First-principles data

TiSn2NbTe8 [P3m1] by r²SCAN+D3(BJ) → bulk modulus 27 GPa
MnNi2InN [P4/mmm] by DFT (PBEsol) (remark: doubtful) → mass density 8.793 g/cm^3, mean nearest-neighbour (NN) spacing 2.074 angstrom, cell length c 3.787 angstrom
Co2PdSi2 [P4/mbm] by r2SCAN meta-GGA → formation energy from the elements -0.43 eV atom⁻¹
Li5PS [P4/mmm] by vdW-DF3-opt2 → volume 14.0 Å³/atom
2H-tungsten ditelluride [P6_3/mmc], [11-20] axis strained by +1.5%, remaining dimensions unchanged by r²SCAN+rVV10 (remark: doubtful) → E_onset (α = 10 μm⁻¹) 1.403 eV
NaAgIn2Se4 [Ama2] by HSE06 hybrid DFT (remark: doubtful: it includes the strain energy of another functional's geometry) → energy relative to the I-4 ordering 74.62 meV/atom
Sc4TiTe3 [Pm-3m] by WC (remark: doubtful) → largest local magnetic moment (spin contribution) 0.673 Bohr magnetons
W2VReS8 [Imm2] by r2SCAN meta-GGA (remark: doubtful: it includes the strain energy of another functional's geometry) → formation energy from the elements -0.89 eV atom⁻¹
Cr8N [P4_2/mnm] by DFT (PBEsol) → mass density 7.454 g/cm^3, mean nearest-neighbour (NN) spacing 2.089 angstrom, length of lattice vector a 8.238 angstrom, cell length c 2.823 angstrom, average distance from the Cr site to its first coordination shell 2.368 angstrom
AgAlHfSe4 [I-4] by PET-OMAD-S (machine-learned potential) → elastic tensor component C44 13.77 GPa, ν (Hill average) 0.326, aggregate compressional wave velocity VP 2.696 km/s, polycrystalline transverse sound velocity 1.370 km/s, Debye temperature from elastic constants 152.9 K
manganese selenate [Cmcm], under biaxial strain of -1.5% in the (001) plane by DFT (PBEsol) → magnetization M 0.83 μB/atom
ordered GaP0.5As0.5 [Cm] by HLE17 → computed minimum direct band gap 1.286 eV [measured: GaP0.5As0.5 (alloy, F-43m): smallest direct gap 2.04 eV (polycrystal, 1e+17 carriers per cm³, 300 K, electroreflectance)]
P3Cl14Br [I4/m], -3% [110] uniaxial strain by HSE06 hybrid DFT → computed band gap 2.81 eV
MgHfNi4 [F-43m] by r2SCAN meta-GGA → volume 13.0 Å³/atom
BiVCl6 [R-3] by LAK → magnetization M 0.25 μB/atom
ZrSn2S4Se2 [Cm] by CAM-B3LYP → computed band gap 3.81 eV
Ni5PtAl2 [I4/mmm] by HSE06 hybrid DFT → formation energy from the elements -0.58 eV atom⁻¹
Cs4CrSe4 [I-42m] by HSE03 → computed band gap 1.78 eV
CClN [I4mm] by vdW-DF3-opt1 → conduction-band effective mass 1.21 mₑ
hexagonal cesium nickel fluoride [P6_3/mmc], opposite spins on successive (0001) layers by DFT (PBEsol) → volume 17.2 Å³/atom [measured: CsNiF3 (P63/mmc): volume 17.60 Å³/atom (diffraction)]
ordered Sr0.2Ca0.8O [C2/m] by DFT (PBEsol) → formation energy from the elements -3.00 eV atom⁻¹
In4Ga3AlAs8 [P-4m2], +3% [110] uniaxial strain by r2SCAN meta-GGA → computed minimum direct band gap 0.343 eV
MgHg7S4Se4 [P3m1] by N12 → formation energy from the elements -0.25 eV atom⁻¹
RbAuS2O8 [P-1] by HSE06 hybrid DFT → length of lattice vector a 4.259 angstrom, length of lattice vector b 5.162 angstrom, cell length c 8.928 angstrom, mass density 4.216 g/cm^3, mean nearest-neighbour (NN) spacing 1.637 angstrom [measured: a = 4.236, b = 4.975, c = 8.89 Å (single crystal, single-crystal diffraction, on the paper's own axes)]
LaAlO [P4/nmm], under biaxial strain of -1% in the (001) plane by DFT-LDA → mean density of states in a window of roughly ±0.2 eV centred on EF 0.575 states/eV per atom
InGaTe2 [I4/mcm] by DFT-LDA (remark: doubtful: it includes the strain energy of another functional's geometry) → energy per atom referenced to the I222 structure -45.88 meV/atom
Pt2NiAl3 [P4/mmm] by DFT (PBEsol) → optical reflectivity at a wavelength of 589 nm 44.77 %, index of refraction at 589 nm 2.627, imaginary part of the refractive index at 589 nm 2.423, index of refraction at 193 nm 2.035, imaginary part of the refractive index at 193 nm 1.867
LiZr4TiGe4 [P4/m] by HISS+SOC → mean density of states in a window of roughly ±0.2 eV centred on EF 0.266 states/eV per atom
Ca2CdPSb [Cmc2_1], -0.5% [100] uniaxial strain by r2SCAN meta-GGA → computed band gap 1.10 eV
Sr2BiTaO6 [Amm2] by r2SCAN meta-GGA (remark: doubtful) → directionally averaged hole effective mass (harmonic mean) 1.735 mₑ
MnAs2O6 [P-31m], spin-parallel state by PBEsol+SOC → magnetization M 0.56 μB/atom
Na2Sc2SbCl5 [I4/mmm], under an applied pressure of 1 GPa by HSE06+D3(BJ) → computed minimum direct band gap 0.440 eV